Q: What does PBEsol give for ZnPbSeTe (R3m)?
A: The minimum optical phonon frequency ω_min at the Γ point (imaginary modes negative) is 59.69 cm-1.

Q: What does PBEsol give for Hf2CaBaO6 (Pmm2) (pressure: 4 GPa)?
A: The unit-cell edge length a is 4.084 angstrom, the lattice constant b is 5.781 angstrom, the c lattice constant is 5.848 angstrom, the ρ is 7.582 g/cc, the average nearest-neighbour interatomic distance is 2.141 angstrom and the shortest bond length from Ba to its first coordination sphere is 2.832 angstrom.

Q: What does PET-OMat-S (machine-learned potential) give for Zr3Ti3Hg2 (R32) (+2% biaxial strain in the (10-10) plane)?
A: The volume is 20 Å3/atom.

Task: estimate the PBE result for SbInS2Te (Imm2).
Answer: minimum optical phonon frequency ω_min at the Γ point (imaginary modes negative) -139.4 cm-1

Q: What does PBE give for Ba2ZrTiO6 (P4/mmm) (+3% biaxial strain in the (110) plane)?
A: The strain perpendicular to the (110) plane is -1.708 %.

Task: estimate the PBE result for VNbCB (R3m) (remark: without LO-TO splitting).
Answer: highest phonon wavenumber at q = 0 (without LO–TO splitting) 690 cm-1

Q: What does PET-MAD-S 1.6+D3(BJ) (machine-learned potential) give for In8Te2Se3S3 (P3m1) (+1.6% [1-100] uniaxial strain, lateral dimensions fixed)?
A: The energy difference ΔE with respect to the unstrained lattice is 1.506 meV atom⁻¹ and the longitudinal stress in uniaxial tension (+) or compression (−) is 1.012 GPa.

Task: estimate the PBE+D3(BJ) result for Mg2SnSiO6 (R3) (+3.6% uniaxial strain along [0001], other dimensions held).
Answer: energy difference ΔE with respect to the unstrained lattice 10.46 meV atom⁻¹ and longitudinal stress in uniaxial tension (+) or compression (−) 8.872 GPa

Task: estimate the r²SCAN result for Ta5MoN6 (P-6m2).
Answer: ρ 14.01 g/cc, average nearest-neighbour interatomic distance 2.218 angstrom, unit-cell edge length a 2.936 angstrom, c lattice constant 17.22 angstrom and average nearest-neighbor distance at the 6-coordinate Ta site 2.224 angstrom

Task: estimate the PBE0@PBE result for α-PtO2 (P-3m1).
Answer: calculated band gap Eg 3.5 eV
When PtO2 (P-3m1) is measured, the band gap is 1.8 eV (nanostructure, quoted from Jin et al.).

Task: estimate the PBE result for InGa2PAs2 (P3m1) (-3.6% uniaxial strain along [1-100]).
Answer: energy difference ΔE with respect to the unstrained lattice 8.990 meV atom⁻¹ and longitudinal stress in uniaxial tension (+) or compression (−) -3.281 GPa

Task: estimate the MACE-MPA-0+D3(BJ) (machine-learned potential) result for CaAl2HfO6 (P4/mmm).
Answer: B0 200 GPa

Task: estimate the PBEsol result for Cd3In (Pm-3m).
Answer: mean density of states in a window of roughly ±0.2 eV centred on EF 0.336 states/eV per atom and average Fermi velocity 14.40 10⁵ m/s

Q: What does r²SCAN give for perovskite CdCsF3 (uniaxial strain ∥ [001]: +2.4%) (remark: doubtful)?
A: The harmonic mean of the directional hole effective masses is 1.058 mₑ.

Q: What does HSE06 give for Bi2Te3 (R-3m) (at 4.5 GPa)?
A: The calculated band gap Eg is 0.5 eV.
Measurements on Bi2Te3 (R-3m) at ambient pressure find a band gap of 0.14 eV (300 K, optical absorption).

Q: What does HSE06 give for a 2D form of FeVCl6?
A: The max. atomic spin moment ms is 4.066 μB.